First-principles data

When tetragonal Ir₅Ag (P4/mmm, tetragonal) (on the lattice of Ir5Cu) is calculated with PET-OMAD-S (machine-learned potential), the elastic modulus C44 is 235.0 GPa, the Poisson's ratio (Hill) is 0.269, the polycrystalline longitudinal sound velocity is 5.583 km s⁻¹, the isotropic aggregate V_S is 3.140 km s⁻¹ and the θ_D from the mean sound velocity is 434.6 K.

We ran HSE06+D3(BJ) on C10H6Tl2F4N4 (C2/m) (at 1 GPa) (remark: without LO-TO splitting) and found that its highest phonon wavenumber at q = 0 (without LO–TO splitting) is 3344 1/cm.

We ran r²SCAN on MgSc5Cu3Ni3 (Imm2) and found that its cell volume per atom is 16.0 A^3/atom.

When TaPtSi (Pnma) is calculated with LDA, the electronic density of states near the Fermi level (within about 0.4 eV) is 0.521 states/eV per atom.

When monoclinic ZrVMo₂N₄ (P2/m, monoclinic) (P2/m order with 67% unlike pairs) is calculated with HSE06 (remark: doubtful: it includes the strain energy of another functional's geometry), the E − E(P2/m order, 44% unlike pairs) is -4.195 meV atom⁻¹.

When triclinic C₆H₄INO₂ (P1̄, triclinic) (at 1.5 GPa) is calculated with r²SCAN+D3(BJ)-ATM, the CBM effective mass is 2.89 m0.

When Ac2O3 (P-3m1) (-1% biaxial strain in the (0001) plane) is calculated with PET-OMat-S (machine-learned potential), the cell volume per atom is 18.4 A^3/atom. Experimentally, unstrained Ac2O3 (P-3m1) has a volume of 18.16 Å³/atom (diffraction).

When trigonal Sr₂CoZnO₂Se₂ (P3m1, trigonal) is calculated with HSE06, the net magnetic moment μ is 0.38 μB per atom.

When chalcopyrite MgSiP₂ (I4̄2d, tetragonal) (+1% uniaxial strain along [100]) is calculated with PBEsol, the cell volume per atom is 20.7 A^3/atom. In the lab, unstrained MgSiP2 (I-42d) shows a volume of 20.65 Å³/atom (diffraction).

We ran r²SCAN on rhombohedral LaY₄ (R3̄m, rhombohedral) and found that its cell volume per atom is 33.9 A^3/atom.

When monoclinic C₆Cl₄O₂ (P2₁/c, monoclinic) (+0.75% biaxial strain in the (001) plane) is calculated with r²SCAN+rVV10 (remark: doubtful), the hole effective mass m_h* harmonically averaged over directions is 2.577 m0.

When tetragonal BaSrZrTaO₆ (P4/nmm, tetragonal) is calculated with rev-vdW-DF2, the electronic density of states near the Fermi level (within about 0.4 eV) is 0.196 states/eV per atom.

When hexagonal Te₂Se (P6₃mc, hexagonal) (-1.5% uniaxial strain along [0001]) is calculated with rev-vdW-DF2 (remark: doubtful: the gap is so narrow that the bands may be inverted), the hole effective mass m_h* harmonically averaged over directions is 0.209 m0.

When monoclinic Pd₅Ag (C2/m, monoclinic) (+2% biaxial strain in the (001) plane) is calculated with r²SCAN, the lattice parameter a is 4.931 Å, the length of lattice vector b is 8.507 Å, the cell length c is 4.776 Å, the density ρ is 11.35 g/cm³, the nearest-neighbor distance averaged over all atoms is 2.759 Å and the minimum first-shell coordination distance d_min of Pd is 2.758 Å.

We ran PBEsol on tetragonal ordered Ba₀.₂₅Ca₀.₇₅Se (P4/mmm, tetragonal) and found that its cell volume per atom is 28.3 A^3/atom.

When B2 NiTi (Pm-3m) (at 16 GPa) is calculated with MS2, the cell volume per atom is 12.3 A^3/atom. Measurements on NiTi (P21/m) at ambient pressure find a volume of 13.73 Å³/atom (diffraction).

When monoclinic GdSbO₄ (P2/c, monoclinic) is calculated with r²SCAN, the maximum spin magnetic moment on a single atom is 6.750 μ_B.

We ran PET-OMat-S (machine-learned potential) on tetragonal MgCu₅Sn (P4/mmm, tetragonal) and found that its lowest zone-centre optic mode frequency (negative when imaginary) is 76.54 1/cm.

When hexagonal NaRbLa₂O₄ (P6̄m2, hexagonal) is calculated with r²SCAN, the CBM effective mass is 0.53 m0.

When rhombohedral BaCoC₂O₆ (R3̄m, rhombohedral) is calculated with MACE-MPA-0 (machine-learned potential), the G_H is 23.29 GPa, the polycrystalline Young's modulus (Hill) is 62.88 GPa, the elastic modulus C11 is 151.2 GPa, the elastic modulus C12 is 72.48 GPa, the elastic modulus C13 is 38.13 GPa and the elastic modulus C33 is 78.44 GPa.

When monoclinic PbHf₂ZrO₇ (P2₁/m, monoclinic) is calculated with HSE06, the cell volume per atom is 14.5 A^3/atom.

We ran LDA on monoclinic Sn₃PbO₈ (Pm, monoclinic) and found that its strong optical absorption onset E_onset at 10 μm⁻¹ is 2.295 eV, its power reflection coefficient at 589 nm is 19.77 %, its refractive index n (λ = 589 nm) is 2.531, its 589 nm extinction coefficient is 0.390, its refractive index n (λ = 193 nm) is 2.187 and its 193 nm extinction coefficient is 0.556.

When orthorhombic PbSiGe₂ (Amm2, orthorhombic) (+1.6% uniaxial strain along [100]) is calculated with r²SCAN, the cell volume per atom is 26.3 A^3/atom.

We ran SCAN on cubic Pd₃Sn (Fm3̄m, cubic) and found that its heat of formation is -0.46 eV per atom.